{"compound": "BaAg2S2", "space_group": "C2/m", "system": "As replacing S, 25% As doping, -3% biaxial strain in the (10-10) plane", "method": "DFT-PBEsol", "lattice constant a [Å]": 7.801, "unit-cell edge length b [Å]": 4.185, "c lattice constant [Å]": 6.935, "mean dopant-site bond length (CN = 4) [Å]": 2.584, "lattice volume change on a per-atom basis [%]": 1.731}
{"compound": "B27 titanium monosilicide", "method": "DFT-r2SCAN", "lattice constant a [Å]": 6.511, "unit-cell edge length b [Å]": 3.633, "c lattice constant [Å]": 4.991, "ρ_calc [g cm⁻³]": 4.273, "average nearest-neighbor distance [Å]": 2.477, "shortest nearest-neighbor distance [Å]": 2.390, "lab value": "a = 6.55, b = 3.64, c = 4.99 Å (published cell of synthetic TiSi, on the paper's own axes), density = 4.21 g/cm³ (X-ray)"}
{"compound": "Ge2As2Te5", "space_group": "P-3m1", "system": "Br replacing Te (next to 6 Ge), 1-in-20 replacement", "method": "rev-vdW-DF2", "lattice constant a [Å]": 4.160, "c lattice constant [Å]": 16.54, "mean dopant-site bond length (CN = 6) [Å]": 3.056, "lattice volume change on a per-atom basis [%]": -0.147}
{"compound": "CaCuO2", "space_group": "P4/mmm", "system": "Sb substituting for Ca, 1 in 8", "method": "DFT-PBEsol", "lattice constant a [Å]": 3.849, "c lattice constant [Å]": 3.174, "mean dopant-site bond length (CN = 8) [Å]": 2.494, "lattice volume change on a per-atom basis [%]": 1.933}